Bi$_{2}$O$_{2}$Se (I4/mmm) by SevenNet-0 (machine-learned potential) → volume 19.1 Å³/atom; vs measured: volume 18.49 Å³/atom (diffraction)
ordered Si$_{0.5}$Ge$_{0.375}$Sn$_{0.125}$ (P3m1) by GFN1-xTB (tight binding) → volume 24.0 Å³/atom
IrPd (P4/mmm) by GGA-PBE → volume 14.8 Å³/atom
PbBi2Se4 (R-3m) by rev-vdW-DF2 → volume 29.1 Å³/atom
ZrWTe8 (P422) by MACE-MPA-0 (machine-learned potential) → volume 30.2 Å³/atom
PdRu$_{3}$ (Imm2) by GGA-PBEsol → volume 13.6 Å³/atom
HfTiO4 (P-421m) by GGA-PBE → volume 11.7 Å³/atom
GaBP$_{2}$ (P-4m2) by PET-MAD-S 1.6 (machine-learned potential) → volume 15.6 Å³/atom
wurtzite MgTe by SevenNet-0 (machine-learned potential) → volume 34.6 Å³/atom; vs measured: volume 33.00 Å³/atom (diffraction)
Co$_{2}$IrPtNi$_{4}$Si$_{8}$ (Pm) by GFN1-xTB (tight binding) (remark: doubtful: it relaxed to a cell whose proportions differ from the given one's by over 8%) → volume 13.9 Å³/atom
Cs5Rb6NaO12 (Pmm2) by GGA-PBEsol → volume 22.9 Å³/atom
NbWS$_{2}$Se$_{2}$ (Cm) by PBE+D3(BJ) → volume 19.3 Å³/atom
LaYTe$_{6}$ (Amm2) by PBE+D3(BJ) → volume 30.1 Å³/atom
B$_{4}$N$_{3}$P (R-3m) by PBE+D3(BJ) → volume 10.9 Å³/atom
AgCuS$_{2}$ (P2$_{1}$/c) by PET-OMat-S (machine-learned potential) (remark: doubtful: it relaxed to a cell whose proportions differ from the given one's by over 8%) → volume 18.8 Å³/atom
BiSb$_{5}$Te$_{9}$ (Cm) by r2SCAN+D3(BJ) → volume 33.1 Å³/atom
RbFeMo$_{2}$O$_{8}$ (P-3m1) by LDA → volume 15.5 Å³/atom
BiSbTe$_{3}$ (P2$_{1}$/m) by LDA → volume 32.4 Å³/atom
ordered In$_{0.5}$Ga$_{0.5}$As (C2) by MACE-MPA-0 (machine-learned potential) → volume 26.7 Å³/atom
alpha-PbO2-type GeO$_{2}$ by GGA-PBEsol → volume 9.2 Å³/atom; vs measured: GeO2 (P42/mnm): volume 9.22 Å³/atom (diffraction)
CoNi$_{3}$H$_{4}$ (Pm-3m) by GGA-PBEsol → volume 6.2 Å³/atom
Sn$_{4}$PbS$_{3}$Te$_{2}$ (R3m) by GGA-PBE → volume 28.5 Å³/atom
AlZr (P-6m2) by EAM (force field) → volume 21.1 Å³/atom
Ga$_{4}$N$_{3}$As (Cm) by PET-OMAD-S (machine-learned potential) → volume 13.8 Å³/atom